Benchmark for ZrTiF6 (Fm-3m)

Volume. Calculations give 17.41 Å³/atom with PBE, 17.16 Å³/atom with r2SCAN+rVV10, 17.61 Å³/atom with HSE06, 17.28 Å³/atom with r²SCAN, 17.39 Å³/atom with r2SCANh and 17.63 Å³/atom with r2SCAN+U. Measurements give 17.29 Å³/atom (diffraction).